| Formula | Symmetry | Case | Functional | Computed band gap [eV] | experiment |
|---|---|---|---|---|---|
| Sc$_3$RhGaAl$_2$SnGe | Ima2, No. 46 | - | rev-vdW-DF2 | 0.00 | - |
| BaMgAgGa | R3m, No. 160 | uniaxially strained by +1.2% along [0001] | HSE06 | 0.00 | - |
| Fe$_6$InSb | P4/mmm, No. 123 | - | HSE06 | 0.00 | - |
| Bi$_4$S$_3$Te$_3$ | Cm, No. 8 | +3% biaxial strain parallel to (0001) | HSE03 | 0.47 | unstrained Bi2Te1.5S1.5 (alloy, R-3m): band gap 0.2 eV (ARPES at 10-80 K) |
| ZrMo$_2$SnSe$_8$ | P2/m, No. 10 | pressure: 1 GPa | HSE06 | 0.00 | - |
| Pd$_5$Ag | C2/m, No. 12 | -2% biaxial strain parallel to (001) | r2SCAN | 0.00 | - |
| BeMnSe$_2$ | I$\bar{4}$2d, No. 122 | - | RS-DDH | 3.44 | - |
| FeNiCu$_2$ | I$\bar{4}$m2, No. 119 | - | HSE06 | 0.00 | - |
| Ca2AlNS2 | Cmc21 | - | r2SCAN | 3.28 | - |
| FeNi$_5$ | P4/mmm, No. 123 | - | LDA | 0.00 | - |
| C$_6$H$_{14}$Cl$_4$CoN$_2$ | P2$_1$/c, No. 14 | - | B1WC | 3.84 | - |
| Hg$_2$Mg$_2$S$_3$Te | Cm, No. 8 | - | HSE06 | 1.12 | - |
| Rh$_4$BiP$_3$S$_4$ | R3, No. 146 | P1 ordering, 50% unlike pairs | HSE06 | 1.67 | - |
| Ni2In-type strontium fluoride | P6$_3$/mmc, No. 194 | pressure: 12 GPa | B3LYP | 9.18 | - |
| KHS | Pmc21 | - | evGW0@r2SCAN | 6.14 | - |
| C$_{12}$H$_{24}$N$_2$S$_2$ | P$\bar{1}$, No. 2 | pressure: 4.5 GPa | HSE06+D3(BJ) | 2.77 | - |
| SnHfO4 | Cc | - | PBE0@PBE | 6.35 | - |
| Ti$_3$Si$_4$C$_7$ | R3m, No. 160 | +2.4% biaxial strain parallel to (0001) | TPSS | 0.98 | - |
| SnGe2STe2 | P-3m1 | at 2 GPa | LDA | 0.00 | - |
| Sr$_2$ScAuO$_6$ | Fm$\bar{3}$m, No. 225 | - | TASK | 2.03 | - |
| Zr4HfSiN2 | P-6m2 | - | vdW-DF3-opt2 | 0.00 | - |
| HfH2Se2 | C2/m | - | HSE06+D3(BJ) | 1.29 | - |
| Au$_3$NbS$_3$Se | R3m, No. 160 | - | r2SCAN | 0.67 | - |
| Ba2BiTaO6 | R-3 | at 2 GPa | EV93 | 2.73 | Ba2BiTaO6 (R-3): band gap 3.2 eV (film, 40 nm, optical absorption) |
| Ag$_3$AuIn$_8$ | I4/m, No. 87 | - | HSE12 | 0.00 | - |
| Ag$_2$HfSeO$_6$ | R3, No. 146 | - | r2SCANh | 1.66 | - |
| AlInS$_3$ | R3m, No. 160 | - | TASK | 2.96 | - |
| Pb$_5$SnS$_5$Se | Pm, No. 6 | uniaxially strained by -2% along [100] | HSE06 | 0.45 | - |
| MgGeZnSe3 | P3m1 | - | r2SCAN | 0.26 | - |
| TiPtS$_4$ | P$\bar{3}$m1, No. 164 | in the unit cell of SnPtS$_4$ | HSE06+D3 | 0.94 | - |
| Pb3CdSeTe3 | Cm | at 4 GPa | HSE06 | 0.67 | - |
| Ta$_2$TiSiC$_4$ | P3m1, No. 156 | -1% biaxial strain parallel to (10$\bar{1}$0) | HSE06 | 0.00 | - |